monoclinic gallium oxide, (100) surface plane, film thickness 11.9 Å | DFT (LDA) | conduction band minimum below the vacuum level 5.09 eV [measured: electron affinity 4 eV (single crystal, (100) face, photoemission spectroscopy)]
β-ruthenium tetraphosphide (P1̄) | DFT (LDA) | atomic volume 15.1 Å³ per atom [measured: volume 15.44 Å³/atom (diffraction)]